Calculated properties

Within mBJ, TaNbSe₅ (Cm) is found to have a theoretical lowest direct band-gap energy E_dir of 0.880 eV.
Experimentally, PbSnO3 (Fd-3m) at ambient pressure has a band gap of 2.8 eV (powder, UV-vis diffuse reflectance). Within DFT-HSE06, cubic perovskite PbSnO₃ (Pm3̄m) (under an applied pressure of 6 GPa) is found to have a theoretical lowest direct band-gap energy E_dir of 4.409 eV.
As measured, Si3N4 (γ, spinel, Fd-3m) at ambient pressure has a band gap of 5.05 eV (direct). willemite-II Si₃N₄ (I4̄3d) (under an applied pressure of 4 GPa) was studied in PBE0@PBE, where its theoretical lowest direct band-gap energy E_dir equals 6.493 eV.
Ca2ZnO2Cl2 (I4/mmm) was studied in DFT (LDA), where its theoretical lowest direct band-gap energy E_dir equals 3.126 eV.
Within HSE06@PBE, Pb₂BiTaO₆ (R3̄) is found to have a theoretical lowest direct band-gap energy E_dir of 2.996 eV.
Measurements on CuBiSeCl2 (Pnma) find a band gap of 1.33 eV (powder, 300 K, diffuse reflectance). Within DFT-HSE06, CuBiSeCl2 (Cmcm) is found to have a theoretical lowest direct band-gap energy E_dir of 1.700 eV.
Within DFT-PBEsol, LiBeP (P4/nmm) (+1.5% biaxial strain in the (001) plane, other dimensions held) is found to have a theoretical lowest direct band-gap energy E_dir of 1.502 eV.
Within GW (G0W0@PBEsol), AlGaN2 (P3m1) is found to have a theoretical lowest direct band-gap energy E_dir of 4.051 eV.
Mg₃Zn₅SSe₇ (Pm) was studied in PBE0@PBE, where its theoretical lowest direct band-gap energy E_dir equals 3.295 eV.
Within PBE0@PBE, ZrPtS₄ (C2/m) (-1.6% axial strain in the [001] direction) is found to have a theoretical lowest direct band-gap energy E_dir of 2.148 eV.
Na₂SeO₃ (P321) (+1.5% equibiaxial strain in (0001)) was studied in HSE06@PBE, where its theoretical lowest direct band-gap energy E_dir equals 5.701 eV.
Within HSE03, Mg₂CdZn₃O₆ (R3) (+2.4% axial strain in the [0001] direction) is found to have a theoretical lowest direct band-gap energy E_dir of 2.639 eV.
BaHf2O5 (C2/m) (+2.25% uniaxial strain along [010]) was studied in HSE06@PBE, where its theoretical lowest direct band-gap energy E_dir equals 5.445 eV.
Within rSCAN, ordered Hf₀.₇₅Zr₀.₂₅O₂ (P4̄3m) is found to have a theoretical lowest direct band-gap energy E_dir of 4.877 eV.
As measured, unstrained SrCl2 (Fm-3m) has a band gap of 7.5 eV. Within DFT-r2SCAN, fluorite-type SrCl2 (Fm-3m) (+0.75% shear strain between [110] and [001]) is found to have a theoretical lowest direct band-gap energy E_dir of 6.058 eV.
GeSiO4 (Cmmm) (on the lattice of SnSiO4) was studied in DFT-HSE06, where its theoretical lowest direct band-gap energy E_dir equals 2.939 eV.
CdPSe₃ (R3̄) (+1% equibiaxial strain in (0001)) was studied in HSE06@PBE, where its theoretical lowest direct band-gap energy E_dir equals 2.241 eV.
BPO4 (P1) (-1% biaxial strain in the (001) plane) was studied in HSE06@PBE, where its theoretical lowest direct band-gap energy E_dir equals 7.766 eV.
Within DFT-HSE06, Ag₂TaNbO₆ (R3) (+3% equibiaxial strain in (0001)) is found to have a theoretical lowest direct band-gap energy E_dir of 3.547 eV.
Within HSE06@PBE, Na2HgI4 (I-4) (-1% biaxial strain in the (001) plane) is found to have a theoretical lowest direct band-gap energy E_dir of 3.212 eV.
In experiments on Ga2O3 (corundum, R-3c) at ambient pressure, the smallest direct gap is 5.32 eV. corundum-type Ga₂O₃ (under an applied pressure of 6 GPa) was studied in HSE06@PBE, where its theoretical lowest direct band-gap energy E_dir equals 4.567 eV.
Experiment gives unstrained LaScO3 (Pnma) a band gap of 6.0 eV (onset of optical conductivity). orthorhombic perovskite LaScO₃ (+3% axial strain in the [100] direction) was studied in DFT-PBE, where its theoretical lowest direct band-gap energy E_dir equals 4.103 eV.
Within GW (G0W0@PBE), RbNaH₂O₂ (Pm) (uniaxial ε_[001] = -3%, ε⊥ = 0) is found to have a theoretical lowest direct band-gap energy E_dir of 5.273 eV.
BiScH₆ (Fm3̄m) was studied in DFT-PBE, where its theoretical lowest direct band-gap energy E_dir equals 1.820 eV.